DFT results

When Rh_Ni in CoPt2NiAl4 [Amm2] (ε_biaxial = +1.5%, strain plane (001) in the ordered-cell basis, doping level 1/4) is calculated with DFT (PBE), the DOS within ~0.4 eV of E_F is 0.483 states/eV per atom.

When Ga3Sc2AlP5N [P31m] is calculated with DFT (PBEsol), the density ρ is 3.421 g/cm^3, the nearest-neighbor distance averaged over all atoms is 2.236 Å, the lattice parameter along the a axis is 6.705 Å, the c lattice constant is 6.169 Å, the avg. distance from N to its 4 NNs is 2.014 Å and the avg. distance from P to its 4 NNs is 2.439 Å.

We ran DFT (PBEsol) on Mg_Al (next to 4 P) in Al4P3As [Amm2] (-1.2% biaxial strain in the (001) plane, 1/16 doping) (remark: doubtful: it includes the strain energy of another functional's geometry) and found that its substitution energy E_sub is 1.05 eV.

We ran DFT (PBE) on Hf2CN [R-3m] and found that its DOS within ~0.4 eV of E_F is 0.212 states/eV per atom.

When the (11-20) surface plane of AgCuAl [R3m] (thickness t = 4.3 Å) is calculated with PET-MAD-S 1.6 (machine-learned potential), the surface energy σ is 1.34 J/m^2.

When Sr substituting for Rb in RbO3Cl [R3m] (25% Sr) is calculated with DFT (PBE), the lattice parameter along the a axis is 5.779 Å and the average bond length at the dopant site (9 nearest neighbors) is 2.910 Å.

We ran revPBE on In3AlGaP5 [Cm] and found that its directional harmonic mean hole mass ⟨1/m_h*⟩⁻¹ is 0.422 m_e.

When Ti2CN [P4/mmm] is calculated with DFT (PBE), the mean atomic volume is 9.8 Å³ per atom.

We ran PET-OMat-S (machine-learned potential) on Ga3AlSb2As2 [Pm] and found that its mean atomic volume is 26.7 Å³ per atom.

We ran DFT (PBEsol) on the (11-20) surface of CdZnS2 [R3m] (9.8 Å film) and found that its surface energy σ is 0.37 J/m^2.

We ran DFT (PBE) on the (110) surface plane of rock-salt zinc oxide [Fm-3m] (thickness t = 7.5 Å) (remark: doubtful: it includes the strain energy of another functional's geometry) and found that its surface energy σ is 1.37 J/m^2.

We ran DFT (PBEsol) on the (0001) surface plane of calcium stannate [R-3] (thickness t = 5.1 Å) and found that its E_vac − E_CBM is 1.21 eV.

When the (11-20) surface plane of Pb3SSe2 [P-3m1] (thickness t = 6.5 Å) is calculated with DFT (PBE), the nearest-neighbor distance averaged over all atoms is 2.895 Å, the separation of the film's two opposite outermost atomic planes is 4.268 Å and the shortest interatomic distance d_min is 2.767 Å.

When neutral C_i in Ge3C [P63mc] (Ge-rich case, periodic cell with 32 atoms) is calculated with MACE-MPA-0 (machine-learned potential), the E_f is -0.09 eV.

We ran DFT (PBE) on the (010) surface plane of AsSbSTe2 [C2/m] (thickness t = 8.1 Å) and found that its calculated min. direct gap is 1.216 eV.

We ran PBE+D3(BJ) on Hf3TaS3Se5 [Pm] and found that its average spacing between adjacent layers is 5.986 Å.

We ran hybrid DFT (HSE06) on a 2D form of HfZrSn2N4Cl4 and found that its ionisation energy is 7.82 eV.

When the (11-20) surface plane of AuGaAl [R-3m] (thickness t = 6.4 Å) is calculated with DFT (PBE), the calculated E_g is 0.00 eV.

We ran DFT (LDA) on a neutral H interstitial in graphite (C) [P63/mmc] (36-atom cell, from the pure elements) (remark: doubtful: it includes the strain energy of another functional's geometry) and found that its E_f is 1.24 eV.

When a sheet of Hf2ZrSe3S3 is calculated with DFT (PBEsol), the mean 2D Young's modulus is 72.34 N/m.

We ran DFT (PBEsol) on Sc4InGa2AlN8 [Cm] and found that its effective mass of electrons is 0.41 m_e.

We ran MEAM (force field) on Co3Pd2 [I4/mmm] and found that its mean atomic volume is 12.5 Å³ per atom.

We ran r2SCAN+D4 on neutral Vac_Sb (next to 1 Se and 5 Te) in a sheet of Sb4SeTe5 (20 atoms/cell) and found that its calculated largest eigenvalue gap in the neighborhood of the Fermi level is 0.599 eV and its calculated highest occupied to lowest unoccupied eigenvalue gap is 0.000 eV.

We ran DFT (PBE) on Sc5InN6 [Cmmm] (remark: without LO-TO splitting) and found that its highest Γ-point phonon frequency is 568 cm-1.

We ran DFT (r2SCAN) on the (010) surface plane of orthorhombic nickel germanide (thickness t = 6.9 Å) and found that its DOS within ~0.4 eV of E_F is 0.486 states/eV per atom.

When Pt2Pd2GeSi3 [Pm] is calculated with PET-OMAD-S (machine-learned potential), the G_VRH is 61.33 GPa, the Hill-averaged Young's modulus is 163.9 GPa and the Hill-averaged Poisson ratio is 0.336.

When Mg2Zn4S3Te3 [Cm] is calculated with DFT (PBEsol), the polycrystalline longitudinal sound velocity is 4.292 km/s, the polycrystalline shear wave velocity is 2.179 km/s and the Θ_D (elastic) is 249.5 K.

When Nowotny–Juza lithium zinc arsenide is calculated with PET-OMAD-S (machine-learned potential), the K_0 is 58 GPa.

We ran DFT (r2SCAN) on Ta2WTiSi4 [Pmm2] and found that its lattice parameter along the a axis is 3.011 Å, its length of lattice vector b is 7.881 Å and its c lattice constant is 5.171 Å.

We ran PBE+D3(BJ) on a neutral Te vacancy (site 2 of 4) in Sb2SeTe2 [P1] (30-atom cell) and found that its calculated largest eigenvalue gap in the neighborhood of the Fermi level is 0.331 eV and its calculated highest occupied to lowest unoccupied eigenvalue gap is 0.331 eV. Measurements on undoped Sb2SeTe2 (alloy, R-3m) find a band gap of 0.38 eV (4.2 K, infrared transmission).

When the (11-20) surface plane of Mg2CdZnS4 [R-3m] (thickness t = 7.4 Å) is calculated with DFT (PBEsol), the surface energy σ is 0.71 J/m^2.

We ran rVV10 on a 2D form of 3R-molybdenum diselenide [R3m] (layer count 2) (remark: doubtful) and found that its E_vac − E_CBM is 4.13 eV.